Calculated properties

## LiSc₂I₆ (space group No. 162)
r2SCAN+rVV10 results
volume: 35 Å³/atom

## NaCa3TiO5 (space group C2/m)
r2SCAN results
volume: 13 Å³/atom

## LuY₄Ag₂Au₃ (space group No. 166)
r2SCAN results
volume: 23 Å³/atom

## Ta₂NbSi (space group No. 62)
PBE results
volume: 17 Å³/atom

## AgCo2SeCl3 (space group R-3m)
r2SCAN results
volume: 21 Å³/atom

## K₂Mn(BO₃)₂ (space group No. 166)
r2SCAN results
volume: 11 Å³/atom

## Cs₃BiSe₃ (space group No. 198)
HSEsol results
volume: 42 Å³/atom

## CuS (space group No. 160)
PBE results
volume: 16 Å³/atom
measured: CuS (P63/mmc): volume 17.01 Å³/atom (diffraction)

## NaScF₄ (space group No. 88)
r2SCAN results
volume: 12 Å³/atom
measured: NaScF4 (P31): volume 12.50 Å³/atom (293 K, diffraction)

## Rb₃Mn₂P₂F (space group No. 139)
r2SCAN results
volume: 25 Å³/atom

## Hg (space group I4/mcm)
r2SCAN results
volume: 29 Å³/atom
measured: Hg (P21/c): volume 45.13 Å³/atom (diffraction)

## Sr₇Co₂O₁₁ (space group No. 139)
r2SCAN results
volume: 14 Å³/atom

## AgScSe₂ (space group No. 166), no spin
r2SCAN+rVV10 results
volume: 26 Å³/atom

## ThIn (space group No. 62)
r2SCAN results
volume: 30 Å³/atom
measured: ThIn (Pbcm): volume 29.22 Å³/atom (diffraction)

## Ti3NbC4 (space group I4/mmm)
r2SCAN results
volume: 10 Å³/atom

## Fe₂SiO₄ (space group No. 44)
r2SCAN results
volume: 10 Å³/atom
measured: Fe2SiO4 (Pnma): volume 10.98 Å³/atom (diffraction)

## Al₂CO (space group No. 33)
r2SCAN results
volume: 11 Å³/atom

## Na₃LiGe₂O₆ (space group No. 1)
r2SCAN results
volume: 13 Å³/atom

## Ni₅Si₂Te₈ (space group No. 166)
r2SCAN results
volume: 21 Å³/atom

## ZnMn₃Te₄ (space group No. 121)
r2SCAN+rVV10 results
volume: 30 Å³/atom

## BaGa2GeTe6 (space group P1)
HSEsol results
volume: 33 Å³/atom

## NaLiAuBi (space group No. 38)
PBE results
volume: 25 Å³/atom

## Cs2PoO3 (space group P-3)
PBE results
volume: 29 Å³/atom

## Tl₂CN₂ (space group No. 12)
r2SCAN results
volume: 23 Å³/atom